PET-OMat-S (machine-learned potential) predicts that trigonal Si<sub>3</sub>C<sub>2</sub>Ge (P3m1) has a formation energy per atom of 0.19 eV per atom. AM05 gives Nb2Zr2N3 (I4/mmm) (+3.6% uniaxial strain along [110]) a calculated band gap of 0.00 eV. HSE06@PBE predicts that hexagonal In<sub>2</sub>SeS (P-6m2) has a calculated smallest valence-to-conduction band gap at the same k-point of 1.146 eV. GGA-PBE gives tetragonal Dy<sub>2</sub>Ni<sub>2</sub>In (P4/mbm) a formation energy per atom of -0.52 eV per atom. PET-OMat-S (machine-learned potential) gives MgPb3Zn2Te6 (P3m1) a formation energy per atom of -0.41 eV per atom. GGA-PBE predicts that orthorhombic KLaZr<sub>2</sub>O<sub>6</sub> (Amm2) (P = 4 GPa) has a V/N of 14.1 Å3/atom. GGA-PBE gives rhombohedral Mo<sub>3</sub>Cr<sub>3</sub>Si<sub>2</sub> (R32) a V/N of 13.2 Å3/atom. GGA-PBEsol gives 21R-SiC (R3m) (-1% biaxial strain in the (0001) plane) an electron band mass of 0.50 m0. Experimentally, unstrained SiC (α, wurtzite, P63mc) has an electron mass of 0.6 m_e. rev-vdW-DF2 predicts that hexagonal MoVS<sub>4</sub> (P-6m2) (P = 0.5 GPa) has a V/N of 17.3 Å3/atom. r²SCAN predicts that cubic elemental silicon (Si) (Ia-3) (P = 4.5 GPa) (remark: without LO-TO splitting) has a highest phonon wavenumber at q = 0 (without LO–TO splitting) of 494 cm⁻¹. Experimentally, Si (diamond cubic, Fd-3m) at ambient pressure has a highest zone-centre phonon of 520 cm⁻¹ (single crystal, micro-Raman). MACE-MPA-0 (machine-learned potential) predicts that Sn2GeSi5 (Cm) has a V/N of 24.1 Å3/atom. GFN1-xTB (tight binding) gives rutile titanium(IV) oxide (P4<sub>2</sub>/mnm) (biaxial ε<sub>∥</sub> = +1.5%, (001) plane) a lowest optical-branch frequency at the BZ center (negative for an imaginary mode) of -171.7 cm⁻¹. PBEsol+U predicts that tetragonal ZnCd<sub>2</sub>F<sub>2</sub>Br<sub>4</sub> (P4/mmm) has an energy relative to the I4/mmm ordering of -42.41 meV atom⁻¹. r²SCAN gives monoclinic GeC<sub>3</sub>O<sub>8</sub> (C2) (+4.5% (001) biaxial strain, out-of-plane dimension fixed) a calculated band gap of 4.85 eV. r²SCAN predicts that trigonal Cs<sub>2</sub>PtC<sub>2</sub> (P-3m1) (biaxial ε<sub>∥</sub> = -1.5%, (10-10) plane) has a calculated smallest valence-to-conduction band gap at the same k-point of 1.254 eV. PBE+D3(BJ) gives orthorhombic InB<sub>3</sub>N<sub>2</sub>P<sub>2</sub> (Pmm2) (remark: doubtful: the gap is so narrow that the bands may be crossed or inverted) a calculated smallest valence-to-conduction band gap at the same k-point of 0.402 eV. GGA-PBE gives orthorhombic Mn<sub>2</sub>FeGe (Ama2) (ε_[001] = -3%, uniaxial) a lattice parameter along the a axis of 4.182 Å, a lattice parameter b of 9.044 Å, a c-axis lattice parameter of 4.979 Å, a density ρ of 8.407 g/cm³, an average nearest-neighbor distance ⟨d<sub>NN</sub>⟩ of 2.443 Å and a distance from manganese to the closest atom in its first coordination shell of 2.397 Å. PBE+D3(BJ) predicts that trigonal tellurium (P3<sub>1</sub>21) (ε_[11-20] = +0.75%, uniaxial) has a lowest optical-branch frequency at the BZ center (negative for an imaginary mode) of 78.25 cm⁻¹. optB88-vdW predicts that MgGeO2 (P4mm) (at 3 GPa) has an electron band mass of 0.59 m0. PBE+U predicts that tetragonal BaPr<sub>2</sub>MnO<sub>5</sub> (P4/mbm) has a lattice parameter along the a axis of 6.869 Å and a c-axis lattice parameter of 5.830 Å. rVV10 predicts that monoclinic CSi<sub>2</sub>O<sub>6</sub> (C2) has a V/N of 10.4 Å3/atom. rev-vdW-DF2 predicts that monoclinic Pt<sub>7</sub>PdGeSi<sub>7</sub> (Pm) (ε_[001] = +1.5%, uniaxial) has a calculated band gap of 0.00 eV. GGA-PBE gives ZrTiSi4 (Pmmn) (+3% biaxial strain in the (010) plane) a calculated band gap of 0.00 eV. GGA-PBE predicts that Mg3ZnO4 (P4/mmm) (at 10 GPa) has a calculated band gap of 2.84 eV.